DFT results

Ni2SiP (Pbca), pH: 7 by a Pourbaix diagram (r2SCAN, with tabulated energies of ions and oxides) → driving force to decompose in water at pH 7 and 0.6 V 3.18 eV per atom, share of its atoms other than O and H that dissolve or leave as gas at pH 7 and 0.6 V 38 %, volume of the solids with oxygen that it turns into at pH 7 and 0.6 V, over its own 2.9